DFT results

crystal, space group, measured, method, computed band gap [eV]
LaBeGeH, P3m1, -, HSE06 hybrid DFT, 0.9
Ga2Te5, I4/m, "Ga2Te5 (I4/m): smallest direct gap 1.36 eV (film, optical absorption corrected for scattering)", HSE06 hybrid DFT, 1.5